Computed values

## HfAuCuIn (F4̄3m, no. 216)
GGA-PBEsol results
theoretical band gap: 0.00 eV

## Ba3S2Se (P-3m1)
HSE results
theoretical band gap: 2.92 eV

## Mo₂TiS₃Se₃ (P3m1, no. 156), using the Hf₂TiS₃Se₃ cell parameters
HSE results
theoretical band gap: 0.00 eV

## Sc₂CSb (P6₃/mmc, no. 194)
HSE results
theoretical band gap: 0.00 eV

## Ca₂NiAuN (P4/mmm, no. 123)
HSE results
theoretical band gap: 0.00 eV

## CoAl₇ (P2/m, no. 10), using the AgAl₇ cell parameters
HSE results
theoretical band gap: 0.00 eV

## TiHfSSe₃ (P3m1, no. 156), under an applied pressure of 1 GPa
GGA-PBEsol results
theoretical band gap: 0.00 eV

## hafnium(IV) selenide (Fddd, no. 70)
HSE results
theoretical band gap: 1.11 eV
expt.: HfSe2 (P-3m1): band gap = 1.1 eV